DFT results

MgGaGeAs₃ (Cc) was studied in r2SCAN+rVV10, where its density equals 4.54 g/cm³, its energy above competing phases equals 27 meV/atom and its cohesive energy equals 3.37 eV/atom. Within optB86b-vdW, LaBi₂Te₄I (R3m) is found to have an energy above competing phases of 102 meV/atom. Cs₂MnZrNb₂O₆F₆ (C2/m) was studied in r2SCAN+U+rVV10, where its formation energy equals -3.19 eV per atom. Within r2SCAN+rVV10, Cd₄BeSe₅(210) surface (I4̄) is found to have a surface energy of 0.50 J/m². MgTe (R3m) was studied in HSE06+D3, where its calculated least direct gap equals 3.53 eV, its density equals 3.94 g/cm³ and its energy above competing phases equals 68 meV/atom. When MgTe (F-43m) is measured, the band gap is 3.6 eV. When MgTe (phase not stated) is measured, the density is 3.86 g/cm³. Au₂InGaTe₄ (Pccm) was studied in HSE, where its calculated least direct gap equals 1.24 eV. Within r2SCAN+rVV10, Te₂O₅ (C2/c) is found to have a calculated band gap of 2.48 eV. TlCuHfS₃ (P2₁/m) (temperature: 300) was studied in r²SCAN, where its lattice thermal conductivity along c at 300 K by the Boltzmann equation in r2SCAN equals 1.01 W/(m K). Within HSE, cubic BaCl₂ is found to have a calculated least direct gap of 6.94 eV and a calculated band gap with spin-orbit coupling of 6.91 eV. Ac₂MgO₄ (I4/mmm) was studied in r²SCAN, where its density equals 8.76 g/cm³, its energy above competing phases equals 7 meV/atom and its cohesive energy equals 6.29 eV/atom. Within MPB, on r2SCAN+rVV10 with the gap of HSE06, CrN2H2 (P63/mmc) is found to have a least pitch of two waveguides at 1550 nm of 870 nm. K5Fe8Te10 (I4/m) (double counting: fixed, bands: r2scan, kelvin: 600) was studied in r2SCAN+DMFT at 600 K with a fixed double counting, where its resistivity's change with a tenth of the assumed scattering rate equals 1 %, its paramagnet's power factor at 600 K by DMFT equals 2.3 μW/(cm K²) and its paramagnet's electronic thermal conductivity at 600 K by DMFT equals 1.8 W/(m K).